First-principles data

Within DFT (r2SCAN), L10 CuAu is found to have a bulk elastic modulus of 158 GPa. Measurements on CuAu (alloy, Fm-3m) find a bulk modulus of 163 GPa ((C11+2C12)/3 from measured elastic constants).
Within r2SCAN+U, Zn$_{9}$Mn$_{3}$(PO$_{4}$)$_{8}$ (P$\bar{1}$) is found to have a bulk elastic modulus of 79 GPa.
IrVTe4 (Cm) was studied in r2SCAN+rVV10, where its bulk elastic modulus equals 42 GPa.
NaCuZr$_{2}$F$_{11}$ (P$\bar{1}$) was studied in DFT (r2SCAN), where its bulk elastic modulus equals 39 GPa.
HfTiCAs (P6$_{3}$mc) was studied in DFT (r2SCAN), where its bulk elastic modulus equals 177 GPa.
Within r2SCAN+U, BaSm$_{2}$NiO$_{5}$ (Immm) is found to have a bulk elastic modulus of 138 GPa.
Within DFT (r2SCAN), MnCo2ZnN (P4/mmm) is found to have a bulk elastic modulus of 178 GPa.
Within DFT (r2SCAN), zircon gadolinium orthovanadate is found to have a bulk elastic modulus of 134 GPa. In experiments on it, the bulk modulus is 114.6 GPa (powder, ultrasonic measurements).
Within DFT (r2SCAN), TiCu3Ga (Cmcm) is found to have a bulk elastic modulus of 151 GPa.
PdP2O6 (Pmna) was studied in DFT (r2SCAN), where its bulk elastic modulus equals 36 GPa.
Within DFT (r2SCAN), ZrTa$_{2}$Si (Cmcm) is found to have a bulk elastic modulus of 177 GPa.
Within r2SCAN+U, CaCo$_{4}$O$_{8}$ (C2/m) is found to have a bulk elastic modulus of 200 GPa.